Computed values

When tetragonal Cd2SPo (space group I-42d) is calculated with r2SCAN meta-GGA, the electron effective mass m* is 0.05 m₀.

When Ni at the Zn position in stannite Cu2ZnGeS4 (space group I-42m) (substitution level 1/4) is calculated with GGA-PBEsol (remark: doubtful: the moment doesn't fit the electron count, so bands are partly filled on this k-mesh), the net μ_spin per cell is 1.185 μ_B and the largest local spin magnetic moment μ_spin is 0.628 μ_B.

When the orthorhombic MoIr2(010) surface (space group Cmcm) (t_film = 14.3 Å) is calculated with r2SCAN+rVV10+SOC, the N(E) within ~0.2 eV of E_F is 0.917 states/eV per atom.

We ran HSE06 hybrid DFT on tetragonal AuAgIn (space group I4mm) and found that its N(E) within ~0.2 eV of E_F is 0.260 states/eV per atom and its mean Fermi velocity ⟨v_F⟩ is 13.33 10⁵ m/s.

We ran SCAN+rVV10 on the (001) surface of tetragonal YNbO4 (space group I41/a) (5.4 Å film) and found that its calculated lowest direct band-gap energy E_dir is 4.819 eV. Experiment gives bulk YNbO4 (C2/c) a band gap of 4.4 eV (transmittance).

When triclinic Sr8SiGe3O16 (space group P1) is calculated with r2SCAN meta-GGA, the mean atomic volume is 14.8 Å^3/atom.

When a neutral Fe vacancy (site 2 of 4) in Fe7Ni (space group R-3m) (32-atom cell) is calculated with optPBE-vdW, the N(E) within ~0.4 eV of E_F is 1.003 states/eV per atom, the spin polarization near the Fermi level is -28.10 %, the net μ_spin per cell is 71.07 μ_B and the largest local spin magnetic moment μ_spin is 2.736 μ_B.

We ran r2SCAN meta-GGA on Cd6SSe4Te (space group C2) and found that its formation energy per atom is -0.73 eV/atom.

When scheelite-type YVO4 is calculated with r2SCAN meta-GGA, the lattice constant a is 5.034 Å, the c-axis length is 11.20 Å, the ρ is 4.770 g/cc, the average nearest-neighbour interatomic distance is 1.832 Å and the average distance d_avg from V to the 4 nearest atoms is 1.727 Å. Measurements on it find a = 5.04, c = 11.24 Å (powder, X-ray diffraction). Measurements on YVO4 (zircon, I41/amd) find a density of 4.21 g/cm³.

When the (101) surface of MnAu4Ag (space group P4/mmm) (12.5 Å film) is calculated with r2SCAN meta-GGA (remark: not the ground state), the N(E) within ~0.2 eV of E_F is 0.312 states/eV per atom and the largest local spin magnetic moment μ_spin is 4.377 μ_B.

When a neutral Sb-on-Ni antisite in tetragonal Sr3Ni4Sb4 (space group I-42m) (calculated in a cell of 33 atoms) is calculated with HSE06 hybrid DFT, the N(E) within ~0.4 eV of E_F is 0.419 states/eV per atom.

When V substituting for Hg in cinnabar (HgS) (space group P3221) (1 in 12) is calculated with DSH (remark: doubtful), the calculated maximum bandgap in the neighbourhood of the Fermi energy is 2.046 eV. As measured, undoped HgS (P3121) has a band gap of 2.1 eV (red form).

When the hexagonal PtCu3(0001) surface (space group P6_3/mmc) (t_film = 8.4 Å) is calculated with DFT-LDA, the vacuum work function is 5.40 eV.

We ran r2SCAN meta-GGA on the tetragonal ordered MgIn0.8Al0.2(110) surface (space group P4/mmm) (t_film = 6.8 Å) and found that its E_surf is 0.67 J m-2.

When tetragonal ordered LaAs0.5Sb0.5 (space group P4/mmm) is calculated with MS-B86bl, the N(E) within ~0.4 eV of E_F is 0.161 states/eV per atom.

We ran optPBE-vdW on the orthorhombic CaLaNiCu(110) surface (space group Amm2) (t_film = 4.3 Å) (remark: doubtful: it includes the strain energy of another functional's geometry) and found that its E_surf is 0.91 J m-2.